Calculated properties

Q: What does PET-OMat-S (machine-learned potential) give for monoclinic Ag$_{8}$SbP$_{2}$ in C2/m?
A: The G$_{VRH}$ is 13.01 GPa, the Young's modulus (Voigt–Reuss–Hill average) is 36.78 GPa, the polycrystalline Poisson's ratio ν (Hill average) is 0.414, the longitudinal acoustic velocity (polycrystalline average) is 3.279 km s⁻¹, the transverse sound velocity v$_{t}$ of the polycrystalline aggregate is 1.257 km s⁻¹ and the Debye characteristic temperature from elastic data is 158.5 K.

Q: What does PBEsol give for hexagonal Hf$_{5}$Ga$_{4}$ in P6$_{3}$/mcm (on the lattice of Hf5Al4)?
A: The bulk modulus B is 113 GPa.

Task: estimate the r2SCAN+rVV10 result for orthorhombic Co$_{6}$HfTaTiSi$_{6}$ in Fmm2.
Answer: N(E) within ~0.4 eV of E$_{F}$ 0.484 states/eV per atom

Task: estimate the rMS-RPBEl result for tetragonal NdCuSn$_{3}$ in I4mm (remark: not the ground state).
Answer: volume per atom 24.9 A^3/atom

Q: What does vdW-DF-C09 give for Ti2TaMoGe2 in Pmc21 (remark: doubtful: it includes the strain energy of another functional's geometry)?
A: The formation energy is -0.53 eV atom⁻¹.

Task: estimate the HSE06 result for monoclinic copper germanium sulphide in Cc (-3% biaxial strain in the (100) plane, other dimensions held).
Answer: calculated minimum direct band gap 1.701 eV
In the lab, unstrained Cu2GeS3 (Cc) shows a band gap of 1.65 eV (powder, 295 K, quantum-efficiency edge).

Task: estimate the evGW0@r2SCAN result for HgCl2 in Pnma (+4.5% biaxial strain in the (100) plane).
Answer: calculated energy gap 6.13 eV
Measurements on unstrained HgCl2 (Pnma) find a band gap of 4.4 eV.

Task: estimate the PBEsol result for trigonal ordered Cd$_{0.25}$Mg$_{0.75}$S$_{0.625}$Te$_{0.375}$ in P3m1 (-0.5% biaxial strain in the (0001) plane).
Answer: m$_{h}$* (harmonic average over directions) 0.324 mₑ, strain-induced change in total energy 0.389 meV/atom and mean in-plane stress σ$_{∥}$ (positive = tensile) -0.410 GPa

Q: What does PBEsol give for hexagonal barium nickel trioxide in P6$_{3}$mc (+1.5% biaxial strain in the (0001) plane)?
A: The calculated minimum direct band gap is 1.248 eV.

Q: What does r2SCAN+D3(BJ) give for rhombohedral BiZnPTe in R-3m (+0.5% biaxial strain in the (0001) plane)?
A: The volume per atom is 26.0 A^3/atom.

Q: What does HSE06+D3 give for monoclinic C$_{7}$H$_{4}$Br$_{2}$O in P2$_{1}$/m (+3% biaxial strain in the (010) plane, other dimensions held)?
A: The calculated minimum direct band gap is 3.167 eV, the strain-induced change in total energy is 1.426 meV/atom and the mean in-plane stress σ$_{∥}$ (positive = tensile) is 0.622 GPa.

Task: estimate the PBEsol result for AuGaSe2 in P42/m.
Answer: volume per atom 29.1 A^3/atom